Calculated properties

HSE06 run on KLiCu2Br4 (space group I222), +1% uniaxial strain along [010], other dimensions held finished: theoretical min. direct gap = 4.290 eV
MS-PBEl run on CuAgGa2Br8 (space group C2), pressure: 6 GPa finished: theoretical min. direct gap = 2.195 eV
GW (G0W0@PBE) run on LiBaSb (space group P-6m2) finished: theoretical min. direct gap = 1.119 eV
HISS run on InAl2N3 (space group P3m1), +1.5% (10-10) biaxial strain finished: theoretical min. direct gap = 2.679 eV
GW (G0W0@r²SCAN) run on NaLaHfO4 (space group P4/nmm) finished: theoretical min. direct gap = 5.532 eV
DD-PBE0+SOC run on La3O4I (space group P4/mmm), using the La3O4At cell parameters finished: theoretical min. direct gap = 4.682 eV
SG4 run on yttrium indate (space group Pnma) finished: theoretical min. direct gap = 2.734 eV
r²SCAN+D3(BJ) run on KSnFI2 (space group P2_1/m), biaxially strained by +3% in the (001) plane, cell otherwise fixed finished: theoretical min. direct gap = 2.888 eV
r2SCAN run on PbCd2SSe2 (space group P-3m1) finished: theoretical min. direct gap = 1.377 eV
HSE06 run on CaSn2Br6 (space group R-3m), using the CaPb2Br6 cell parameters finished: theoretical min. direct gap = 2.991 eV
DD-RSH-CAM run on NaSr4B3N6 (space group Im-3m) finished: theoretical min. direct gap = 4.854 eV
B3LYP+SOC run on Cu2HgO4 (space group I4_1/amd), using the Cu2ZnO4 cell parameters finished: theoretical min. direct gap = 2.467 eV
DD-RSH-CAM run on KAgTl2O2 (space group Cm) finished: theoretical min. direct gap = 1.712 eV
r2SCAN run on Ge9Si (space group R3m) finished: theoretical min. direct gap = 0.530 eV
TASK run on Bi2GeTe4 (space group C2/m) finished: theoretical min. direct gap = 1.250 eV [experiment: Bi2GeTe4 (R-3m): band gap = 0.18 eV]
TASK run on Mg2Cd3Te5 (space group I-4m2) finished: theoretical min. direct gap = 2.677 eV [experiment: Cd0.6Mg0.4Te (alloy, F-43m): band gap = 2.35 eV (film, 5 K)]
M06 run on Ga2B6N5P3 (space group P3m1) finished: theoretical min. direct gap = 2.129 eV
HSE06 run on ScAuO2 (space group P6_3/mmc) finished: theoretical min. direct gap = 3.009 eV
r2SCAN run on Cs3FI2 (space group P-3m1) finished: theoretical min. direct gap = 4.316 eV
RS-DDH run on tilasite (CaMgAsO4F), pressure: 12 GPa finished: theoretical min. direct gap = 8.486 eV
HSEsol run on α-gallium sesquioxide, +2% (10-10) biaxial strain finished: theoretical min. direct gap = 4.325 eV [experiment: unstrained Ga2O3 (α (corundum), R-3c): smallest direct gap = 5.3 eV]
HSE06 run on Pb5SnS5Se (space group P3m1) finished: theoretical min. direct gap = 0.693 eV
r2SCAN run on InBP2 (space group R3m), uniaxial [1-100] strain of +1.2% finished: theoretical min. direct gap = 0.383 eV
QSGW run on rhombohedral KNbO3 (space group R3m), -1% biaxial strain in the (11-20) plane finished: theoretical min. direct gap = 5.567 eV